Computed values

tetragonal ordered In0.75Al0.25Sb [I-42m], magnesium on the aluminum site by DD-RSH-CAM => ε(−1/0) − E_v 0.02 eV, E_c − ε(−1/0) 0.89 eV
AgIn3P2Se2 [P-4m2], P vacancy by DD-RSH-CAM (remark: further charges may be stable) => ε(−1/+1) − E_v 0.84 eV, E_c − ε(−1/+1) 0.31 eV
CoRhSi [Pnma], random alloy by r2SCAN => V/N 12.1 Å3/atom
orthorhombic Sr3As4 [Fdd2] by r²SCAN+rVV10 => V/N 28.3 Å3/atom; vs experiment: volume 28.30 Å³/atom (diffraction)